Task: estimate the r²SCAN result for a Sb-for-S substitution (site 1 of 4) in HgAgPS₄ (Pc, #7) (1 in every 16 substituted).
Answer: theoretical largest gap near EF 0.742 eV and theoretical E_LUMO − E_HOMO 0.537 eV
As measured, undoped HgAgPS4 (Pc) has a band gap of 2.63 eV (optical band gap).

Task: estimate the GGA-PBEsol result for Na₂CsH₃ (Immm, #71).
Answer: theoretical largest gap near EF 2.704 eV and theoretical E_LUMO − E_HOMO 2.704 eV

Q: What does HSE give for a neutral Sn-on-Ge antisite defect (site 1 of 2) in SnHfGe₂O₈ (Imm2, #44) (supercell size: 36 atoms)?
A: The theoretical largest gap near EF is 3.679 eV and the theoretical E_LUMO − E_HOMO is 3.679 eV.

Q: What does HSEsol give for Sr₂GeO₄ (P2₁/c, #14)?
A: The theoretical largest gap near EF is 5.356 eV and the theoretical E_LUMO − E_HOMO is 5.356 eV.

Task: estimate the GW (G0W0@r2SCAN) result for a Pb-for-Mg substitution in MgSiO₃ ilmenite (1 in every 8 substituted).
Answer: theoretical largest gap near EF 6.787 eV and theoretical E_LUMO − E_HOMO 6.787 eV
In the lab, undoped MgSiO3 (enstatite, Pbca) shows a band gap of 8.8 eV (300 K, normal-incidence specular reflectance).

Task: estimate the revM11 result for Sr₄GeS₅ (I4, #79).
Answer: theoretical largest gap near EF 7.951 eV and theoretical E_LUMO − E_HOMO 7.951 eV

Q: What does DD-r2SCANH give for a neutral Se vacancy (site 2 of 2) in AlLiSe₂ (Pna2₁, #33) (supercell size: 32 atoms)?
A: The theoretical largest gap near EF is 4.166 eV and the theoretical E_LUMO − E_HOMO is 4.166 eV.
Experimentally, undoped AlLiSe2 (Pna21) has a band gap of 3.6 eV (powder, optical band gap).

Task: estimate the GFN1-xTB (tight binding) result for a neutral Se self-interstitial in WSSe (Pmma, #51) (supercell size: 24 atoms) (remark: doubtful: the cells may differ in a second way, such as a distortion that only some of them made, so their differences needn't come from the stated change).
Answer: theoretical largest gap near EF 0.827 eV and theoretical E_LUMO − E_HOMO 0.827 eV
Experiment gives WSSe (P3m1) an optical gap of 1.84 eV (film, 1 layer, photoluminescence band centre).

Task: estimate the mBJ result for a Te-for-As substitution in Mg₄CsP₂As (P4/mmm, #123) (1 in every 4 substituted).
Answer: theoretical largest gap near EF 1.730 eV and theoretical E_LUMO − E_HOMO 0.000 eV

Q: What does HSE give for Se substituting for O (site 4 of 4) in CaGe2O5 (Pbam) (1 in 20)?
A: The theoretical largest gap near EF is 2.628 eV and the theoretical E_LUMO − E_HOMO is 2.628 eV.

Q: What does HSE give for Ga6N3P2As (C222)?
A: The theoretical largest gap near EF is 1.612 eV and the theoretical E_LUMO − E_HOMO is 1.612 eV.

Q: What does r2SCANh give for CuAgRb₂Br₄Cl₂ (I4/mmm, #139)?
A: The theoretical largest gap near EF is 2.630 eV.

Task: estimate the HSE result for a Hg-for-In substitution in InBa₃Se₄Cl (I4/mcm, #140) (1 in every 4 substituted).
Answer: theoretical largest gap near EF 3.190 eV and theoretical E_LUMO − E_HOMO 0.000 eV

Task: estimate the PBE0 result for an As-for-Sn substitution in SnNb₄Se₈ (F4̄3m, #216) (1 in every 4 substituted) (remark: doubtful).
Answer: theoretical largest gap near EF 1.018 eV, theoretical E_LUMO − E_HOMO 1.018 eV and net spin magnetisation per cell 1 μB

Task: estimate the HSE result for a Si-for-Be substitution in wurtzite BeO (P6₃mc, #186) (1 in every 24 substituted) (remark: doubtful).
Answer: theoretical largest gap near EF 4.403 eV
In experiments on undoped BeO (wurtzite, P63mc), the band gap is 10.6 eV.

Q: What does r²SCAN give for Al₄In₄P₃As₅ (Cm, #8)?
A: The theoretical largest gap near EF is 1.380 eV and the theoretical E_LUMO − E_HOMO is 1.380 eV.